Compound, Space group, Case, Functional, Volume [Å³/atom], experiment
Hf₂ZrS₄Te₂, P3m1, -, rev-vdW-DF2, 24.6, -
Sr4AuHg3, Pmm2, -, HSE06, 33.5, -
Li₂GeBr₄, I4/mmm, -, HSE06, 30.0, -
palladium silver telluride Pd₅Ag₂Te, I4mm, +1.2% uniaxial strain along [001], HISS, 16.6, -
molybdenum silicide Mo₂Si₃, P4̄c2, -, PET-OMat-S (machine-learned potential), 15.6, -
Fe₅Ga intermetallic, P3̄m1, -, r²SCAN, 12.0, -
PdCo₃Au₃In₅ intermetallic, P3m1, -, r²SCAN, 19.3, -
KSrBi intermetallic, P4/nmm, -, r²SCAN, 46.1, -
Ta₃Ru₄Ti intermetallic, I4/mmm, -, r²SCAN, 15.4, -
cubic Mn₃Ga, Fm3̄m, at 1.5 GPa, SevenNet-l3i5 (machine-learned potential), 11.7, -
BaLaPt intermetallic, P4/nmm, -, LDA, 31.9, -
SnO2, Pbca, -, MACE-MPA-0 (machine-learned potential), 13.1, SnO2 (P42/mnm): volume = 11.97 Å³/atom (diffraction)
Ge₃SnSe₂Te₂, P4mm, -0.8% uniaxial strain along [110], HSE06, 26.0, -
Fe₃Au₈ intermetallic, C2/m, spins ferromagnetic, r2SCAN+rVV10, 16.1, -
Na₂HgSnSSe₃, Cm, -, LDA, 25.7, -
MnAu₂Ag₆ intermetallic, P1̄, -2% uniaxial strain along [100], SevenNet-l3i5 (machine-learned potential), 17.7, -
Sn2Ge3SSe4, R3m, -, PBEsol, 23.1, -
Hg3PI3, Pm, -, r²SCAN, 36.5, -
palladium silicide PdSi₂, Pnnm, -, PET-MAD-S 1.6 (machine-learned potential), 15.8, -
barium hafnium vanadium oxide BaHfV₂O₈, P3̄m1, -, SCAN, 16.4, -
C₃IN, P2₁/m, -, PET-OMat-S+D3(BJ) (machine-learned potential), 21.0, -
SnPt₂S₃Se₃, P3m1, -0.8% biaxial strain in the (0001) plane, r2SCAN+D3(BJ)-ATM, 21.6, -
C₁₀H₈Cl₂F₂N₂Pt, P1̄, at 1 GPa, r2SCAN+D3(BJ)-ATM+SOC, 10.9, "C10H8Cl2F2N2Pt (P-1) at ambient pressure: volume = 11.95 Å³/atom (150 K, diffraction)"
ScNaS2O8, C2/m, -, MACE-MPA-0 (machine-learned potential), 14.0, -
RuRhNi₂Cu₈ intermetallic, I4/mmm, -, MACE-MPA-0 (machine-learned potential), 12.2, -
dysprosium rhenium platinum silicide Dy₂RePt₃Si₄, P4̄m2, -, HSE12, 16.9, -
In₃Al₄P₄As₃, R3m, at 3 GPa, PET-MAD-S 1.6 (machine-learned potential), 22.8, -
Co3Ni3Ge2Si4, Pm, -, r²SCAN, 11.7, -
Na2IrF6, P-31m, at 10 GPa, HSE06, 11.7, -
ordered PbSe₀.₅S₁.₅, Pma2, -, PET-MAD-S 1.6 (machine-learned potential), 24.8, -
aluminum oxide Al₂O₃, Pna2₁, -, PBEsol, 9.0, volume = 8.97 Å³/atom (diffraction)
ScPt₂Pb intermetallic, Cmcm, -, r²SCAN, 19.6, -